| Compound | Space group | System | lab value | Functional | Calculated E$_{gap}$ [eV] |
|---|---|---|---|---|---|
| NaScBi$_{2}$As$_{2}$ | Pm, No. 6 | at the lattice parameters of NaScBi$_{2}$Sb$_{2}$ | - | r²SCAN | 0.00 |
| TiGeSi | C2/c, No. 15 | [100] axis strained by +1.5%, remaining dimensions unchanged | - | r²SCAN | 0.00 |
| Pb$_{2}$ScNbO$_{6}$ | P4/mmm, No. 123 | - | Pb2ScNbO6 (alloy, Pm-3m): band gap = 3.2 eV (optical absorption edge) | LDA | 1.39 |
| YGa2AlN4 | Pm | -1.6% biaxial strain in the (001) plane | - | HSE06@PBE | 3.02 |